Calculated properties

BaZrTe₆ [Amm2], biaxial ε_∥ = -3%, (001) plane by PBE+D3(BJ) -> d_max from Zr to its first coordination shell 3.120 Å, strain component in the direction normal to (001) 1.354 %
CaNi₄O₈ [R-3m] by DFT (PBE) -> maximum atom-resolved spin moment 1.255 μB
NaBiHf₂O₆ [P4mm] by MACE-MPA-0 (machine-learned potential) (remark: without LO-TO splitting) -> top zone-centre optical mode 764 1/cm
theta-Al₂O₃ [C2/m], +1% [010] uniaxial strain by DFT (r2SCAN) -> softest optical mode frequency at q = 0 (negative if unstable) 202.5 1/cm
NbP [P-6m2], fixed MoP cell by DFT (r2SCAN) -> average DOS within approximately ±0.2 eV of the Fermi level 0.256 states/eV per atom, average electron speed at the Fermi level 3.851 10⁵ m/s
ordered ZnSn₀.₅Si₀.₅O₃ [R3], biaxial ε_∥ = +1.6%, (0001) plane by GLLB-SC -> calculated E_g (direct) 4.322 eV
TlInBi₂F₈ [Cm], +1% axial strain along [100] at fixed cross-section by HSE06@PBE -> calculated band gap 4.3 eV
Al₂Cu [P-3m1], biaxial ε_∥ = +1.5%, (11-20) plane by WC -> average DOS within approximately ±0.2 eV of the Fermi level 0.245 states/eV per atom, average electron speed at the Fermi level 10.20 10⁵ m/s
AlCl₃, freestanding sheet, isotropic in-plane strain of +1% by GLLB-SC -> calculated band gap 9.2 eV
ordered Cd₀.₅Zn₀.₅C₂N₂S₂ [I-4], +2.4% axial strain along [001] at fixed cross-section by DFT (PBEsol) -> hole eff. mass (directional harmonic avg.) 4.553 m_0, total energy per atom referenced to zero strain -0.101 meV/atom, tension-positive uniaxial stress 0.075 GPa
ZrWMo [Imma], +0.5% biaxial strain in the (001) plane by MACE-MPA-0 (machine-learned potential) -> average volume per atom 19 Å³ per atom
Mg6ZnO7 [R-3m] by DFT (r2SCAN) -> hole eff. mass (directional harmonic avg.) 1.638 m_0
ordered Ge₀.₇₅Si₀.₂₅ [P-3m1], biaxial ε_∥ = +2%, (11-20) plane by PBE0 (remark: doubtful: the step to a band edge, which was taken from another method's bands, may not hold here) -> calculated band gap 0.0 eV
W₂SeO₉ [Cmmm] by MACE-MPA-0 (machine-learned potential) -> B_0 139 GPa
Pt2Ni3Ge2Si3 [P3m1] by SCAN (remark: doubtful: it includes the strain energy of another functional's geometry) -> enthalpy of formation -0.2 eV atom⁻¹
rock-salt CaTe [Fm-3m] by DFT (PBE) -> static k value 13
GaScO₃ [R32], fixed GaAlO₃ cell by DFT (PBEsol) (remark: doubtful) -> hole eff. mass (directional harmonic avg.) 2.169 m_0
TaP [P-6m2], fixed MoP cell by DFT (PBE) -> B_0 293 GPa [measured: unstrained TaP (I41md): bulk modulus = 225 GPa (synchrotron XRD in a diamond anvil cell)]
GaS [P63mc], +3.38% shear strain between [1-100] and [11-20] by r²SCAN+rVV10 -> electron effective mass 0.47 m_0
Pb₂Cd₂SnS₅ [R3m] by DFT (r2SCAN) -> hole eff. mass (directional harmonic avg.) 0.358 m_0
PdPtSn₈ [C222], -1.5% [100] uniaxial strain by LAK -> calculated band gap 0.0 eV
Au₂Cu₂In₃Sn [Pmm2], biaxial ε_∥ = -0.5%, (001) plane by DFT (r2SCAN) -> average volume per atom 19 Å³ per atom
Sr2HfTiO6 [Pmm2], +3% biaxial strain in the (010) plane, other dimensions held by DFT (PBEsol) -> total energy per atom referenced to zero strain 22.37 meV/atom, average in-plane stress (σ_xx + σ_yy)/2 (tensile > 0) 8.715 GPa
Ge8SSe4Te3 [Pm], +4.5% uniaxial strain along [010] by rev-vdW-DF2 -> average volume per atom 25 Å³ per atom